{"compound": "Cd3SSeTe", "space_group": "Cm", "method": "Stillinger-Weber (force field)", "V/N [Å³ per atom]": 28.6}
{"compound": "monoclinic HfO2", "system": "-2% biaxial strain in the (001) plane", "experimental value": "unstrained HfO2 (P21/c): volume 11.53 Å³/atom (diffraction)", "method": "GGA-PBE", "V/N [Å³ per atom]": 11.6}
{"compound": "Cd6SSe2Te3", "space_group": "C2/m, #12", "method": "DFT-LDA", "V/N [Å³ per atom]": 23.8}
{"compound": "ordered In0.5Ga0.5O", "space_group": "P63/mmc, #194", "method": "PET-MAD-S 1.6+D3(BJ) (machine-learned potential)", "V/N [Å³ per atom]": 12.5}
{"compound": "Al2GaInO6", "space_group": "R3, #146", "system": "-2.4% biaxial strain in the (0001) plane", "method": "GGA-PBEsol", "V/N [Å³ per atom]": 9.4}
{"compound": "Ta3SbO10", "space_group": "Pm, #6", "system": "-0.8% uniaxial strain along [100]", "method": "MACE-MPA-0 (machine-learned potential)", "V/N [Å³ per atom]": 17.0}
{"compound": "RuZrN2", "space_group": "R-3m, #166", "method": "BLYP", "V/N [Å³ per atom]": 11.3}
{"compound": "Cu4PtY", "space_group": "F-43m, #216", "method": "GGA-PBEsol", "V/N [Å³ per atom]": 14.0}
{"compound": "γ-InSe", "system": "at 4.5 GPa", "method": "r²SCAN+D3(BJ)", "V/N [Å³ per atom]": 26.4}
{"compound": "BaTe2", "space_group": "I4/mcm, #140", "system": "-1% biaxial strain in the (001) plane", "method": "GGA-PBEsol", "V/N [Å³ per atom]": 36.8}
{"compound": "ordered Cd0.25Zn0.75O", "space_group": "P3m1, #156", "method": "AM05", "V/N [Å³ per atom]": 12.9}
{"compound": "ordered In0.5Al0.5Sb", "space_group": "Pmn21, #31", "system": "-0.75% biaxial strain in the (100) plane", "method": "GGA-PBE", "V/N [Å³ per atom]": 33.0}